{"compound": "Au2 Mg1 Mn2 Sn1", "space_group": "Imm2", "method": "r2SCAN+rVV10", "remark": "not the ground state", "magnetization M [μ_B/atom]": 1.40}
{"compound": "As4 Ge3", "space_group": "Fd3̄m", "method": "HSE06", "E_form [eV atom⁻¹]": 0.28}
{"compound": "Cu3Au-type Mn₃Ge", "system": "+2% biaxial strain in the (001) plane", "method": "LDA", "N(E) within ~0.2 eV of E_F [states/eV per atom]": 1.112, "mean Fermi speed [10⁵ m/s]": 1.942, "spin polarization around the Fermi energy [%]": 62.11, "maximum atom-resolved spin moment [μB]": 1.614, "strain energy E_s [meV/atom]": 2.620, "average in-plane normal stress (+ tensile, − compressive) [GPa]": 1.657, "lab value": "unstrained Mn3Ge (Pm-3m): ordered moment 0.87 μB (powder, for Mn, saturation magnetisation per Mn)"}
{"compound": "beryllium oxide (BeO)", "space_group": "F4̄3m", "method": "AFQMC", "bulk elastic modulus [GPa]": 226, "lab value": "BeO (wurtzite, P63mc): bulk modulus 224.4 GPa (298 K, adiabatic, Hill average from single-crystal constants, ultrasonic pulse)"}